Simulation summary

NiO4Pd3 [Fmmm] was studied in r2SCAN meta-GGA, where its computed band gap equals 0.00 eV.

Within HLE17, CdFr2H4 [I4/mmm] (under +5.4% shear between [001] and [110]) is found to have a computed band gap of 2.98 eV.

Within sX-LDA, pyrite-type N2Pt (uniaxial [001] strain of +1.5%, laterally clamped) is found to have a computed band gap of 1.55 eV.

Measurements on unstrained ScNbO4 (monoclinic wolframite-type, P2/c) find a band gap of 4.8 eV (powder, UV-vis diffuse reflectance). ScNbO4 [Cmc21] (+2.4% biaxial strain in the (001) plane) was studied in vdW-DF3-opt2, where its computed band gap equals 2.91 eV.

CdGaZr4 [I422] (-2% uniaxial strain parallel to [110]) was studied in OFR2, where its computed band gap equals 0.00 eV.

TiZrB2 [Amm2] was studied in DFT-LDA, where its computed band gap equals 0.00 eV.

beta-HfMo2O8 (uniaxial [100] strain of +3%, laterally clamped) was studied in r2SCAN meta-GGA, where its computed band gap equals 3.27 eV.

Within r²SCAN50, Al3Ga2InSb6 [P3m1] ((11-20)-plane biaxial strain: +2%) is found to have a computed band gap of 2.54 eV.

Within PBE0+SOC, FrBaF3 [R3c] is found to have a computed band gap of 7.81 eV.

Within DFT (PBEsol), ScSn2 [Cmcm] is found to have a computed band gap of 0.00 eV.

Within HSE06 hybrid DFT, PbSe2Zn [Pmn21] (constrained to the HgZnSe2 lattice) (remark: doubtful: a control may not isolate what it is meant to, or may not be quite as described) is found to have a computed band gap of 1.33 eV.

GaMg2 [P4/nmm] was studied in HSE06 hybrid DFT, where its computed band gap equals 0.00 eV.

Hf2In2O7 [C2/m] was studied in HSE06 hybrid DFT, where its computed band gap equals 4.27 eV.

As measured, NbO2 (I41/a) has a band gap of 0.88 eV. Within HSE06 hybrid DFT, NbO2 [C2/m] is found to have a computed band gap of 0.00 eV.

Within HSE06 hybrid DFT, AgBa2O6Sb [I4/m] is found to have a computed band gap of 2.06 eV.

Within r2SCAN meta-GGA, Ga2LiRu [Fm-3m] is found to have a computed band gap of 0.00 eV.

Within HSE06 hybrid DFT, CuSnTi2 [P4/mmm] is found to have a computed band gap of 0.00 eV.

CoGe4Hf2TiV4 [Amm2] (P = 5 GPa) was studied in HSE06 hybrid DFT, where its computed band gap equals 0.00 eV.

LaYS2 [R3m] was studied in HSE06 hybrid DFT, where its computed band gap equals 0.00 eV.

LaHg3Al [I4mm] (+1% biaxial strain in the (001) plane) was studied in HSEsol, where its computed band gap equals 0.00 eV.

Within r²SCAN+SOC, F6NaRbZn [P312] (constrained to the RbNaHgF6 lattice) (remark: doubtful: a missing or small moment may come from starting with too little spin, or none) is found to have a computed band gap of 0.00 eV.

Ag3HfNaS4 [P-43m] (under +3.38% shear between [001] and [110]) was studied in HSE12s, where its computed band gap equals 2.48 eV.

When AlSb (F-43m) is measured, the band gap is 1.63 eV (300 K, bulk). Within HSE06 hybrid DFT, wurtzite AlSb [P63mc] is found to have a computed band gap of 1.64 eV.

SbRh3 [Pm-3m] (+2.4% biaxial strain in the (001) plane) was studied in OFR2, where its computed band gap equals 0.00 eV.